We ran DD-RSH-CAM on Y2SSe2 [R3m, No. 160] (lattice parameters set to Bi2SSe2 values) and found that its calculated minimum direct band gap is 3.823 eV.
We ran DD-RSH-CAM on Ba3Sr2CaO6 [C2] and found that its calculated minimum direct band gap is 5.238 eV.
When Hg2MgSTe2 [I-4m2, No. 119] is calculated with r2SCAN, the calculated minimum direct band gap is 0.655 eV.
When C4H4GaI3N2 [P-1, No. 2] (under biaxial strain of -2.4% in the (010) plane) is calculated with HISS+SOC, the calculated minimum direct band gap is 3.519 eV.
When Rb2TlBr3 [Immm] is calculated with HSE06, the calculated minimum direct band gap is 4.619 eV.
We ran PBEsol on Cs2PoI6 [Fm-3m, No. 225] (biaxially strained by +4.5% in the (110) plane, cell otherwise fixed) and found that its calculated minimum direct band gap is 1.712 eV.
We ran DD-r2SCANH on TlNbF8 [Amm2, No. 38] and found that its calculated minimum direct band gap is 6.349 eV.
When Ga3BP4 [Amm2, No. 38] is calculated with HSEsol, the calculated minimum direct band gap is 1.554 eV and the mh* (harmonic average over directions) is 0.243 mₑ.
When Ga2TeS [R3m] is calculated with GW (G₀W₀@r2SCAN), the calculated minimum direct band gap is 1.640 eV.
We ran AM05 on RuAl2 [Fddd, No. 70] (remark: doubtful: the gap is so narrow that the bands may be crossed or inverted) and found that its calculated minimum direct band gap is 1.221 eV.
When MgCu2SiS4 [Pmn21] (+1% biaxial strain in the (001) plane) is calculated with mBEEF, the calculated minimum direct band gap is 2.360 eV. In the lab, unstrained MgCu2SiS4 (Pmn21) shows an optical gap of 3.2 eV (at an unstated temperature, by diffuse reflectance).
We ran HSEsol on Al6Te2Se3S [P3m1, No. 156] (biaxially strained by +2% in the (0001) plane, cell otherwise fixed) and found that its calculated minimum direct band gap is 2.073 eV.
When kyanite (Al2SiO5) [P-1, No. 2] is calculated with DD-r2SCANH, the calculated minimum direct band gap is 9.845 eV. In experiments on Al2SiO5 (P-1), the band gap is 9.4 eV (kyanite, 300 K, normal-incidence specular reflectance).
We ran HSE03 on YGe2TaO8 [I-4m2] (+3% uniaxial strain along [001]) and found that its calculated minimum direct band gap is 4.803 eV.
We ran DD-RSH-CAM on RbBrF2 [R-3m, No. 166] and found that its calculated minimum direct band gap is 7.905 eV.
We ran PBEsol on scheelite-type BaWO4 [I41/a] and found that its calculated minimum direct band gap is 4.704 eV.